{"formula": "C15 HfW2", "sg": "Fd-3m", "case": "Sc substituting for Hf, 1 in 8", "xc": "LDA", "remark": "doubtful: it includes the strain energy of another functional's geometry", "substitution energy [eV]": 0.56}
{"formula": "ordered Sb2Te2.5Se0.5", "sg": "P1", "case": "neutral Se-on-Sb antisite (Se_{Sb}) (site 2 of 4), 30-atom supercell, elemental reference states", "xc": "PBE+D3(BJ)", "formation energy [eV]": 1.05}
{"formula": "LuSi2NbO8", "sg": "I-4m2", "xc": "SevenNet-l3i5 (machine-learned potential)", "bulk modulus [GPa]": 215}
{"formula": "Ti4CN3", "sg": "R-3m", "case": "Cl on the C site (Cl_{C}), 1 in every 4 substituted", "xc": "GGA-PBEsol", "density of states within about 0.4 eV of the Fermi level [states/eV per atom]": 0.366}
{"formula": "Hf4S3Te4Se", "case": "sheet", "xc": "SevenNet-l3i5 (machine-learned potential)", "energy of mixing from Hf4S3Se5 and Hf4S3Te5 as such sheets [meV/atom]": -4.863}
{"formula": "PbCdSeTe", "sg": "R3m", "case": "(11-20) surface, 4.3 Å film", "xc": "LDA", "calculated smallest direct gap [eV]": 2.042}
{"formula": "Sc2SnO5(001) surface", "sg": "Cmcm", "case": "thickness t = 10.4 Å", "xc": "GGA-PBEsol", "surface energy [J/m²]": 1.40}
{"formula": "HfGeSn2O8", "sg": "I-4m2", "xc": "GGA-PBEsol", "formation energy [eV per atom]": -1.82}
{"formula": "InGaZnO4", "sg": "R3m", "case": "Al on the Ga site (Al_{Ga}), 1 in every 4 substituted", "xc": "RPBE", "remark": "doubtful: it includes the strain energy of another functional's geometry", "substitution energy [eV]": -2.66}
{"formula": "Ni3Sn4", "sg": "C2/m", "case": "(001) surface, 5.1 Å film", "xc": "PW91", "density of states within about 0.2 eV of the Fermi level [states/eV per atom]": 0.748}
{"formula": "D022 TiAl3", "sg": "I4/mmm", "case": "(100) surface, 5.7 Å film", "xc": "GGA-PBEsol", "density of states within about 0.2 eV of the Fermi level [states/eV per atom]": 0.841}
{"formula": "ordered Mg0.125Cd0.125Zn0.75O", "sg": "Cm", "case": "F on the O site (F_{O}) (site 2 of 6), 1 in every 16 substituted", "xc": "r²SCAN", "substitution energy [eV]": 0.03}
{"formula": "TiMo2", "sg": "Fmmm", "case": "(001) surface, 13.1 Å film", "xc": "GGA-PBEsol", "density of states within about 0.2 eV of the Fermi level [states/eV per atom]": 1.037}
{"formula": "η-AuSn4(001) surface", "sg": "Ccce", "case": "thickness t = 9.8 Å", "xc": "GGA-PBE", "remark": "doubtful", "density of states within about 0.2 eV of the Fermi level [states/eV per atom]": 0.469}
{"formula": "monoclinic BaBiO3", "sg": "C2/m", "case": "N on the O site (N_{O}) (3-fold site), 8.33% N-doped", "xc": "r²SCAN", "density of states within about 0.4 eV of the Fermi level [states/eV per atom]": 0.107}
{"formula": "Ni", "case": "(110)-oriented slab, ~9 Å thick, outermost Ni replaced by Pt", "xc": "GGA-PBE", "mean distance to the nearest neighbour [Å]": 2.477, "height between the outermost atoms [Å]": 7.752, "distance from a replaced site to the nearest atom of the rest of the film [Å]": 2.557}
{"formula": "HfZr2N3(001) surface", "sg": "I4/mmm", "case": "thickness t = 13.6 Å", "xc": "GGA-PBEsol", "work function [eV]": 2.21}
{"formula": "ordered PdTe0.25Se1.75", "sg": "R3", "xc": "PET-OMAD-S (machine-learned potential)", "bulk modulus [GPa]": 89}
{"formula": "ordered PdCd1.5Hg0.5Al", "sg": "Pm", "xc": "r²SCAN", "remark": "doubtful: it includes the strain energy of another functional's geometry", "energy of mixing from PdCd2Al and PdHg2Al in the Pm structure [meV/atom]": 9.976}
{"formula": "rocksalt CdO(001) surface", "case": "thickness t = 11.8 Å", "xc": "HSE", "ionization energy [eV]": 5.69}
{"formula": "AlBAsSb(11-20) surface", "sg": "R3m", "case": "thickness t = 7.8 Å", "xc": "revPBE", "remark": "doubtful: it includes the strain energy of another functional's geometry", "surface energy [J/m²]": 0.62}
{"formula": "B2AsSb(11-20) surface", "sg": "P3m1", "case": "thickness t = 5.3 Å", "xc": "GGA-PBE", "work function [eV]": 5.26}
{"formula": "CaB2PtO6", "sg": "R-3", "xc": "GGA-PBE", "lattice constant a [Å]": 4.843, "lattice constant c [Å]": 16.21}
{"formula": "ordered Ga0.5Al0.5N", "sg": "P3m1", "case": "Si on the Al site (Si_{Al}) (site 2 of 3), 1 in every 12 substituted", "xc": "vdW-DF-C09", "remark": "doubtful: it includes the strain energy of another functional's geometry", "substitution energy [eV]": 2.60}
{"formula": "NbWIr2O8", "sg": "Cmmm", "case": "neutral vacancy on the Ir sublattice (V_{Ir}), 24-site supercell", "xc": "GGA-PBEsol", "remark": "doubtful", "density of states within about 0.4 eV of the Fermi level [states/eV per atom]": 0.369}
{"formula": "MoSeTe", "sg": "P63mc", "case": "2D slab, 2-layer", "xc": "LDA", "remark": "doubtful", "electron affinity [eV]": 3.73}
{"formula": "ordered Zr0.5Hf0.5O2(010) surface", "sg": "Pmmn", "case": "thickness t = 5.3 Å", "xc": "r²SCAN", "mean distance to the nearest neighbour [Å]": 2.063, "distance between the film's outermost nuclei [Å]": 3.801, "shortest distance between two atoms [Å]": 2.022}
{"formula": "orthorhombic RbBF4", "sg": "Cmcm", "case": "substitutional zinc on the boron site, 1 of 6 replaced", "xc": "r²SCAN", "remark": "doubtful: it includes the strain energy of another functional's geometry", "substitution energy [eV]": 6.21}
{"formula": "AlN", "case": "(110)-oriented slab, thickness: approx. 9 Å", "xc": "PBE0@PBE", "ionization energy [eV]": 5.85}
{"formula": "rocksalt ScN(001) surface", "case": "thickness t = 6.7 Å", "xc": "GGA-PBE", "ionization energy [eV]": 3.47}
{"formula": "InAlN2", "sg": "Pmn21", "xc": "PET-OMat-S (machine-learned potential)", "highest zone-centre vibration of the computed cell [cm⁻¹]": 710.3}
{"formula": "GaAl2N3", "sg": "P3m1", "case": "neutral Al-on-Ga antisite, under +2% of biaxial strain in the (0001) plane ({111} on the underlying cubic axes), 24-atom cell", "xc": "revPBE+D3(BJ)", "calculated widest gap near the Fermi level [eV]": 2.872, "calculated gap between filled and empty levels [eV]": 2.872, "measured": "GaAl2N3 (alloy, P63mc): band gap = 4.87 eV (film, optical transmittance and reflectance)"}